Task: estimate the vdW-DF-C09 result for Mo3Ir2Ni (No. 187).
Answer: density of states within about 0.2 eV of the Fermi level 0.898 states/eV per atom

Q: What does DFT (PBEsol) give for Hg2CdSn2S5 (No. 160) (same cell size and shape as Pb2CdSn2S5) (remark: doubtful: this method may have relaxed the cell to another structure than the given one)?
A: The density of states within about 0.2 eV of the Fermi level is 0.220 states/eV per atom.

Q: What does DFT (r2SCAN) give for W2TiTa2C5 (No. 160) (remark: doubtful)?
A: The density of states within about 0.2 eV of the Fermi level is 0.350 states/eV per atom.

Q: What does vdW-DF-cx give for YIr2In (No. 194)?
A: The density of states within about 0.2 eV of the Fermi level is 1.032 states/eV per atom.

Task: estimate the HSEsol result for Ti2Ag3 (I4/mmm) (at 15 GPa).
Answer: density of states within about 0.2 eV of the Fermi level 0.408 states/eV per atom, spin polarisation near the Fermi level -2.80 % and largest spin moment on one atom 0.860 μB

Q: What does DFT (PBEsol) give for Sc4Sb3Se (Cmmm) (+0.5% biaxial strain in the (001) plane)?
A: The density of states within about 0.2 eV of the Fermi level is 0.323 states/eV per atom, the energy relative to the unstrained cell is 0.479 meV/atom and the mean in-plane stress, positive in tension is 0.698 GPa.

Q: What does DFT (r2SCAN) give for PdNi3GeSi3 (No. 146) (-2% uniaxial strain parallel to [11-20])?
A: The density of states within about 0.2 eV of the Fermi level is 0.332 states/eV per atom, the energy relative to the unstrained cell is 1.692 meV/atom and the uniaxial stress, positive in tension is -2.203 GPa.

Task: estimate the DFT (PBEsol) result for Mn6NiBi2 (No. 189).
Answer: density of states within about 0.2 eV of the Fermi level 0.608 states/eV per atom and largest spin moment on one atom 3.303 μB

Task: estimate the DFT (LDA) result for HfTe (No. 129) ((001) biaxial strain, ε = +1.2%).
Answer: density of states within about 0.2 eV of the Fermi level 0.494 states/eV per atom, mean Fermi velocity 3.234 10⁵ m/s, energy relative to the unstrained cell 4.280 meV/atom and mean in-plane stress, positive in tension 2.454 GPa

Q: What does MS1 give for Ti2Nb2CN (No. 156)?
A: The density of states within about 0.2 eV of the Fermi level is 0.648 states/eV per atom.

Q: What does DFT (r2SCAN) give for PbSiGe6 (No. 82)?
A: The density of states within about 0.2 eV of the Fermi level is 0.011 states/eV per atom.

Q: What does optB88-vdW give for Ti2Mo2CN (Imm2) (-3% biaxial strain in the (100) plane)?
A: The density of states within about 0.2 eV of the Fermi level is 0.863 states/eV per atom, the energy relative to the unstrained cell is 20.05 meV/atom and the mean in-plane stress, positive in tension is -9.082 GPa.

Q: What does rSCAN give for La2Ir3RhGe4 (No. 115) (under 5 GPa)?
A: The density of states within about 0.2 eV of the Fermi level is 0.525 states/eV per atom.

Q: What does DFT (r2SCAN) give for Cu5Zn4Ga (No. 123)?
A: The density of states within about 0.2 eV of the Fermi level is 0.224 states/eV per atom.

Task: estimate the DFT (PBEsol) result for BaMoSe3 (No. 194) (under 2 GPa).
Answer: density of states within about 0.2 eV of the Fermi level 0.439 states/eV per atom, spin polarisation near the Fermi level 57.39 % and largest spin moment on one atom 1.059 μB

Q: What does DFT (PBEsol) give for Li7Sn (P-1)?
A: The density of states within about 0.2 eV of the Fermi level is 0.311 states/eV per atom, the shear modulus (Hill average) is 9.88 GPa, the Young's modulus (Hill average) is 25.51 GPa, the Poisson's ratio (Hill average) is 0.292, the longitudinal speed of sound in a polycrystal is 4.218 km/s and the transverse speed of sound in a polycrystal is 2.287 km/s.

Q: What does BLYP give for Hf5C4N (No. 71)?
A: The density of states within about 0.2 eV of the Fermi level is 0.148 states/eV per atom.

Q: What does DFT (PBEsol) give for CrFe5Al4 (No. 123) (+1.5% uniaxial strain parallel to [001]) (remark: doubtful)?
A: The density of states within about 0.2 eV of the Fermi level is 1.017 states/eV per atom and the spin polarisation near the Fermi level is -50.12 %.

Task: estimate the DFT (PBEsol) result for RhCu2Al4 (No. 65).
Answer: density of states within about 0.2 eV of the Fermi level 0.244 states/eV per atom

Task: estimate the DFT (PBEsol) result for ZrRuSi (No. 129).
Answer: density of states within about 0.2 eV of the Fermi level 0.566 states/eV per atom and energy relative to the Pnma structure 124.8 meV/atom

Task: estimate the DFT (r2SCAN) result for Zr6CrSb2 (No. 189) (-1.5% uniaxial strain parallel to [1-100]).
Answer: density of states within about 0.2 eV of the Fermi level 0.823 states/eV per atom, energy relative to the unstrained cell 1.178 meV/atom and uniaxial stress, positive in tension -1.342 GPa

Q: What does DFT (PBEsol) give for Mn3Sn (No. 225) (remark: not the ground state)?
A: The density of states within about 0.2 eV of the Fermi level is 1.271 states/eV per atom, the mean Fermi velocity is 1.535 10⁵ m/s, the spin polarisation near the Fermi level is 22.31 %, the largest spin moment on one atom is 2.586 μB and the energy relative to the P63/mmc structure is 137.7 meV/atom.
When Mn3Sn (P63/mmc) is measured, the ordered moment is 2.54 μB (single crystal, for Mn, single-crystal neutron diffraction at 300 K).

Task: estimate the rVV10 result for BaCuTe2 (P4/nmm).
Answer: density of states within about 0.2 eV of the Fermi level 0.239 states/eV per atom

Q: What does SCAN+rVV10 give for SnTiSe4 (No. 12)?
A: The density of states within about 0.2 eV of the Fermi level is 0.291 states/eV per atom.

Task: estimate the DFT (r2SCAN) result for Ti3VRu2Si4 (No. 38).
Answer: density of states within about 0.2 eV of the Fermi level 0.536 states/eV per atom, spin polarisation near the Fermi level -8.17 % and largest spin moment on one atom 1.365 μB

Q: What does DFT (PBEsol) give for GeSc2HfO6 (P-6m2) (on the lattice of CdSc2HfO6)?
A: The density of states within about 0.2 eV of the Fermi level is 0.131 states/eV per atom.

Task: estimate the DFT (r2SCAN) result for Pd7Li3 (No. 12) (same cell size and shape as Ni7Li3) (remark: doubtful: a control may not isolate what it is meant to, or may not be quite as described).
Answer: density of states within about 0.2 eV of the Fermi level 0.570 states/eV per atom

Q: What does WC give for LiNi2Al (No. 123)?
A: The density of states within about 0.2 eV of the Fermi level is 0.431 states/eV per atom and the mean Fermi velocity is 4.724 10⁵ m/s.

Q: What does DFT (r2SCAN) give for Pd5Ag (No. 12) ((001) biaxial strain, ε = -2%)?
A: The density of states within about 0.2 eV of the Fermi level is 1.542 states/eV per atom and the mean in-plane stress, positive in tension is -6.368 GPa.

Task: estimate the DFT (PBEsol) result for V5Pt (No. 12).
Answer: density of states within about 0.2 eV of the Fermi level 0.763 states/eV per atom, shear modulus (Hill average) 84.69 GPa, Young's modulus (Hill average) 225.8 GPa, Poisson's ratio (Hill average) 0.333, longitudinal speed of sound in a polycrystal 5.986 km/s and transverse speed of sound in a polycrystal 2.995 km/s

Task: estimate the vdW-DF-cx result for Ta2B (No. 140) (under uniaxial strain of +3% in the [100] direction, other dimensions fixed).
Answer: density of states within about 0.2 eV of the Fermi level 0.484 states/eV per atom

Q: What does DFT (LDA) give for L12 TiPd3 (-3.6% uniaxial strain parallel to [111])?
A: The density of states within about 0.2 eV of the Fermi level is 0.542 states/eV per atom, the mean Fermi velocity is 2.241 10⁵ m/s, the energy relative to the unstrained cell is 20.63 meV/atom and the uniaxial stress, positive in tension is -13.36 GPa.